DFT (LDA) gives SrSe2 (space group I4/mmm, tetragonal) a cell volume per atom of 27.0 Å³/atom.

PBE+U gives Eu5Au2Bi (space group I4/mcm, tetragonal) a cell volume per atom of 33.6 Å³/atom.

r²SCAN+D3(BJ) predicts that MoTiSe2Te2 (space group P3m1) has a cell volume per atom of 23.7 Å³/atom.

SCAN predicts that ordered PbS0.75Se0.125Te0.125 (space group R-3m, rhombohedral) (-1.5% uniaxial strain parallel to [0001]) has a cell volume per atom of 27.4 Å³/atom.

PET-OMat-S (machine-learned potential) gives orthorhombic PtSi (space group Pnma, orthorhombic) a cell volume per atom of 15.3 Å³/atom. Measurements on it find a volume of 14.95 Å³/atom (diffraction).

DFT-PBEsol predicts that In3P2As (space group Cm, monoclinic) (-2% (001) biaxial strain) has a cell volume per atom of 25.6 Å³/atom.

SevenNet-0 (machine-learned potential) gives K5NaS3 (space group P-62m) a cell volume per atom of 33.9 Å³/atom.

rev-vdW-DF2 predicts that Pt3TeSe5 (space group P3m1, trigonal) (+1.6% (0001) biaxial strain) has a cell volume per atom of 21.4 Å³/atom.